First-principles data

At the G0W0 with the Bethe-Salpeter equation (from r2SCAN) level, strontium tetraborate (SrB4O7) in P2_12_12 shows an energy of the lowest-lying direct excitonic state at the G₀W₀+BSE level of 10.07 eV and a calculated exciton binding energy Eb accounted for in the optical band gap of 1.21 eV.
According to r2SCAN+rVV10, Ag2 F11 Sb1 Xe1 in C2/c has a modulus of rigidity (G) of 13 GPa and a Young modulus of 33 GPa.
At the DFT (r2SCAN) level, Al2 Be1 N4 Si1 in Pc shows a total magnetic moment per atom of 0.0 Bohr magnetons per atom.
According to DFT (r2SCAN), Mn2HfSe4 (manganese hafnium selenide) in Cmmm has a bulk modulus B of 52 GPa.
At the r2SCAN+U level, β'-Mo9O26 shows a V/N of 14 Å³/atom. Measurements on Mo9O26 (P2/c) find a volume of 13.86 Å³/atom (diffraction).
At the DFT (r2SCAN) level, VCrCo2Si2 (vanadium chromium cobalt silicide) in Pmn2_1 shows a maximum local magnetic moment of 2.69 Bohr magnetons, a μ0M of 0.00 T and a modulus of the electron spin polarization P(EF) of 0.00 %.
At the DFT (r2SCAN) level, Li5N (lithium nitride) in C2/c shows a mass per unit volume of 0.83 g/cm³, an energy relative to competing phases of 38 meV atom⁻¹, a cohesion energy of 2.37 eV atom⁻¹ and a Fermi-level density of states of 0.28 per eV per atom.
At the DFT (r2SCAN) level, Li4HgNiO3 in P4/mmm shows a V/N of 10 Å³/atom.
According to DFT (r2SCAN), Y2Zr4O11 in Cc has a modulus of rigidity (G) of 97 GPa and a Young modulus of 252 GPa. In experiments on (ZrO2)0.8(Y2O3)0.2 (alloy, cubic, Fm-3m), the Young's modulus is 185 GPa (single crystal, 293 K, static modulus, after annealing).
At the DFT (r2SCAN) level, the (11-21) facet of Fe7B3 (iron boride) in P6_3mc shows a surface energy of 2.7 J/m^2.
According to DFT (r2SCAN), the Cs-Ag compound CsAg in Pm-3m has a V/N of 44 Å³/atom.
According to DFT (r2SCAN), SrYO2 in Fd-3m has a mass per unit volume of 5.70 g/cm³, an energy relative to competing phases of 184 meV atom⁻¹, a cohesion energy of 5.89 eV atom⁻¹ and a Fermi-level density of states of 0.28 per eV per atom.
At the DFT (r2SCAN) level, As1 Mn1 Nd1 O1 in P4/nmm (remark: 4f moments left out) shows a total magnetic moment per atom of 0.0 Bohr magnetons per atom.
According to r2SCAN+U+rVV10, HoCoFeCl7 (holmium cobalt iron chloride) in C2/m has an enthalpy of formation of -1.7 eV atom⁻¹.
At the DFT (r2SCAN) level, tetragonal dimanganese boride in I4/mcm shows a bulk modulus B of 219 GPa.
According to DFT (r2SCAN), the Fe-Co-Al compound Fe6Co2Al in P-3m1 has an enthalpy of formation of -0.2 eV atom⁻¹.
At the DFT (r2SCAN) level, Be4O2(CON2) in Amm2 shows a modulus of rigidity (G) of 143 GPa and a Young modulus of 350 GPa.
According to DFT (r2SCAN), V5Fe4B2 (vanadium iron boride) in Cmmm has a V/N of 11 Å³/atom.
According to DFT (r2SCAN), the Mn-Pd compound Mn5Pd3 in Cmmm has a total magnetic moment per atom of 0.4 Bohr magnetons per atom.
At the DFT (r2SCAN) level, N2 O3 Ti4 in C2/m shows an enthalpy of formation of -2.6 eV atom⁻¹.
At the r2SCAN+rVV10 level, Ge2WO7 in P21 shows a total magnetic moment per atom of 0.0 Bohr magnetons per atom.
At the r2SCAN+rVV10 level, Ca2SnI3 in P-3m1 shows a first-step mass loss due to I release of 21.9 %.
According to diffusion Monte Carlo on cohesion (with LDA's fixed nodes, against r2SCAN+rVV10), As2 Mg1 O6 in P-31m has a DMC correction to the cohesive energy of -0.10 eV atom⁻¹.
At the DFT (r2SCAN) level, Ba2MoN2 (barium molybdenum nitride) in P6_3/m shows a calculated electronic band gap of 0.0 eV.
At the DFT (r2SCAN) level, Sr2MgIn2N4 (strontium magnesium indium nitride) in C2/m shows an enthalpy of formation of -0.4 eV atom⁻¹.
According to DFT (r2SCAN), Ge3 N5 Sc1 in P2_1/m has a mass per unit volume of 4.83 g/cm³, an energy relative to competing phases of 53 meV atom⁻¹ and a cohesion energy of 4.96 eV atom⁻¹.
According to DFT (r2SCAN), ScCrTe2 (scandium chromium telluride) in P-3m1 has a maximum local magnetic moment of 4.03 Bohr magnetons, a μ0M of 0.00 T, a modulus of the electron spin polarization P(EF) of 0.00 % and a magnetic energy difference ΔE = E_other − EFM (lowest-energy other order) of -4 meV per magnetic atom.
According to r2SCAN+U, the (101) B1 Mn1 O4 Sb1 surface in Pnma has a surface energy of 0.5 J/m^2.
At the DFT (r2SCAN) level, BaWF8 (barium tungsten fluoride) in Cmcm shows a V/N of 14 Å³/atom.
At the hybrid DFT (HSE06) level, BaTiIrO6 (barium titanium iridium oxide) in P312 shows a calculated lowest direct bandgap of 2.04 eV.
According to DFT (r2SCAN), the (40-1) facet of Sc-Nb-Mn-Al compound Sc2Nb3Mn9Al in C2 has a surface energy of 2.0 J/m^2.
At the DFT (r2SCAN) level, the (201) ordered Cs2Te0.5S0.5 surface in P4/mmm shows a surface energy of 0.2 J/m^2.